Computed values

[HSE06] Hg2 Se1 Te1 in Pmmn, in the Sn2SeTe lattice: calculated band gap = 0.0 eV
[evGW0@PBEsol] Zn3Se2Te in C222: calculated band gap = 1.0 eV
[r2SCAN+D3(BJ)] La2TiNbGe2 in P-4m2: calculated band gap = 0.0 eV
[DD-PBE0] Al4 As4 B1 Sb1 in I-4m2, +4.5% [100]/[001] shear strain: calculated band gap = 0.9 eV
[r²SCAN] NaAgN2O6 in R-3: calculated band gap = 2.3 eV
[ωB97X] rhombohedral BaTiO3, [1-100] axis strained uniaxially by -1.6%: calculated band gap = 8.7 eV [lab value: unstrained BaTiO3 (tetragonal, P4mm): band gap = 3.3 eV]
[HSEsol] C54-TiSi2, [100] axis strained uniaxially by -1.2%: calculated band gap = 0.0 eV [lab value: unstrained TiSi2 (Fddd): band gap = 0 eV (a metal, no gap)]
[HISS] Ag2 Ge1 Hg1 Se3 Te1 in Cm: calculated band gap = 0.8 eV